First-principles data

We ran PET-OMat-S (machine-learned potential) on the hafnium tungsten titanium oxide Hf2WTiO8 (Pm, monoclinic) (-1.6% biaxial strain parallel to (001)) and found that its atomic volume is 12.0 Å³/atom.
We ran DFT-PBEsol on the lead zirconium titanium oxide Pb3ZrTi2O9 (Pm, monoclinic) and found that its atomic volume is 13.2 Å³/atom.
When ordered Cd0.5Hg0.5S0.5Te0.5 (P4/mmm, tetragonal) (4.5 GPa) is calculated with DFT-PBEsol, the atomic volume is 22.5 Å³/atom.
We ran AM05 on Na2ClF (P4/mmm, tetragonal) and found that its atomic volume is 18.5 Å³/atom.
We ran SevenNet-l3i5 (machine-learned potential) on the nickel iron sulfide Ni3Fe2S2 (R-3m, rhombohedral) and found that its atomic volume is 12.6 Å³/atom.
We ran DFT-PBE on ordered Al0.2Sc0.8N (R-3m, rhombohedral) and found that its atomic volume is 10.9 Å³/atom.
When AuAg9InSn (P4mm) (-2% uniaxial strain along [001]) is calculated with DFT-PBEsol, the atomic volume is 17.5 Å³/atom.
When Ti5C2N3 (R-3m, rhombohedral) (-3% biaxial strain parallel to (0001)) is calculated with MS2, the atomic volume is 9.3 Å³/atom.
We ran DFT-PBE on ordered Sn0.5Si0.5O2 (F-43m, cubic) and found that its atomic volume is 22.8 Å³/atom.
When Mn4GaAlB4 (C2/m) (+1% biaxial strain in the (010) plane) is calculated with CHGNet 0.3.0 (machine-learned potential), the atomic volume is 9.5 Å³/atom.
When the potassium titanium sulfide KTiS2 (R-3m, rhombohedral) (-3% biaxial strain parallel to (11-20)) is calculated with MACE-MPA-0 (machine-learned potential), the atomic volume is 20.2 Å³/atom.
We ran SevenNet-l3i5 (machine-learned potential) on Mo3Re7 intermetallic (P3m1, trigonal) (10 GPa) and found that its atomic volume is 15.0 Å³/atom.
When Co3Pt3Ni2 intermetallic (Pmm2, orthorhombic) is calculated with PET-OMat-S (machine-learned potential), the atomic volume is 12.8 Å³/atom.
When HfMoN2 (P-6m2) (+1.6% uniaxial strain along [1-100]) is calculated with PET-OMat-S (machine-learned potential), the atomic volume is 12.7 Å³/atom.
When CuSbS2 (R-3m) is calculated with DFT-PBE, the atomic volume is 19.3 Å³/atom. As measured, CuSbS2 (Pnma) has a volume of 20.70 Å³/atom (diffraction).
We ran DFT-PBE on GeSi6C7 (I-4m2, tetragonal) (-2% biaxial strain parallel to (100)) and found that its atomic volume is 10.4 Å³/atom.
When Cd2NF (R-3m) (+0.5% uniaxial strain along [0001]) is calculated with WC, the atomic volume is 14.3 Å³/atom.
When PtCuAl4 intermetallic (P4/mmm, tetragonal) is calculated with rev-vdW-DF2, the atomic volume is 16.9 Å³/atom.
We ran DFT-PBEsol on Ru2Co3Ni3 intermetallic (P-4m2, tetragonal) and found that its atomic volume is 11.1 Å³/atom.
When MnFe6Co intermetallic (P4/mmm, tetragonal) (-1.5% biaxial strain parallel to (001)) is calculated with DFT-PBE, the atomic volume is 11.2 Å³/atom.
When TiSi3Ge4 (P-43m, cubic) is calculated with DFT-PBEsol, the atomic volume is 22.4 Å³/atom.
When GaS (gallium(II) sulfide) (R-3m, rhombohedral) is calculated with PBE+D3(BJ), the atomic volume is 21.6 Å³/atom. As measured, GaS (P63/mmc) has a volume of 21.57 Å³/atom (diffraction).
We ran DFT-PBEsol on ordered In0.5Al0.5BSb2 (Cm, monoclinic) (-2% biaxial strain parallel to (001)) and found that its atomic volume is 23.9 Å³/atom.
We ran SevenNet-0 (machine-learned potential) on the lanthanum yttrium cobalt phosphide LaYCo4P4 (C2/m, monoclinic) (-1% biaxial strain parallel to (001)) and found that its atomic volume is 14.5 Å³/atom.
We ran DFT-PBEsol on HgZnTe2 (P-4m2) (-4.5% uniaxial strain along [001]) and found that its atomic volume is 30.9 Å³/atom.
When LiGaS2 (lithium thiogallate) (P-3m1, trigonal) (+3% biaxial strain parallel to (0001)) is calculated with PET-OMAD-S+D3(BJ) (machine-learned potential), the atomic volume is 16.2 Å³/atom. Measurements on unstrained LiGaS2 (Pna21) find a volume of 20.01 Å³/atom (diffraction).
When ZrP2 (zirconium diphosphide) (Pnma, orthorhombic) is calculated with DFT-PBE, the atomic volume is 16.8 Å³/atom. In experiments on ZrP2 (Pnma), the volume is 16.69 Å³/atom (diffraction).
We ran MACE-MPA-0 (machine-learned potential) on LiSr4Mg intermetallic (I422, tetragonal) (+3% biaxial strain parallel to (100)) and found that its atomic volume is 44.7 Å³/atom.
When MoIrSiGe (Pmm2) (at 6 GPa) is calculated with PET-OMAD-S (machine-learned potential), the atomic volume is 13.5 Å³/atom.
We ran DFT-PBE on Si6Ge3CSn2 (Cm, monoclinic) (-0.75% biaxial strain parallel to (001)) and found that its atomic volume is 21.3 Å³/atom.
When ordered Mg0.2Zn0.8O (R3m, rhombohedral) (5 GPa) is calculated with MACE-MPA-0+D3(BJ) (machine-learned potential), the atomic volume is 11.7 Å³/atom.
We ran AM05 on zinc-blende cadmium sulphide (F-43m, cubic) (ε_[111] = +1%, uniaxial) and found that its atomic volume is 25.4 Å³/atom. Measurements on unstrained CdS (F-43m) find a volume of 24.81 Å³/atom (diffraction).